Calculated properties

compound & symmetry & theory & mean atomic volume [Å³ per atom] & observed \\
\hline
monoclinic Sc2V3O8 & C2/m, monoclinic & DFT (r2SCAN) & 11 & - \\
PbGe2Si5 & Fmm2 & optB88-vdW & 24 & - \\
tetragonal MgCd3Ta2Pd18 & I4mm, tetragonal & DFT (r2SCAN) & 16 & - \\
hexagonal WP & P-6m2, hexagonal & DFT (r2SCAN) & 14 & WP (Pnma): volume 14.39 Å³/atom (diffraction) \\
Pb2Bi2AsPO10 & P1 & DFT (PBEsol) & 16 & - \\
orthorhombic CuTaNbSb3 & I2_12_12_1, orthorhombic & DFT (PBEsol) & 19 & - \\
RuSe2 & C2/m & r2SCAN+D3(BJ) & 20 & RuSe2 (Pa-3): volume 17.41 Å³/atom (diffraction) \\
CdBiO3 & R3 & hybrid DFT (HSE06) & 14 & - \\
In5P2Sb3 & Immm & DFT (r2SCAN) & 25 & - \\
tetragonal CaAuZn3 & I4mm, tetragonal & PET-OMat-S (machine-learned potential) & 20 & - \\
Cd3HgS3Te & P1 & Stillinger-Weber (force field) & 27 & - \\
triclinic Ga2TeSe2 & P1, triclinic & hybrid DFT (HSE06) & 28 & Ga2TeSe2 (I41md): volume 28.26 Å³/atom (diffraction) \\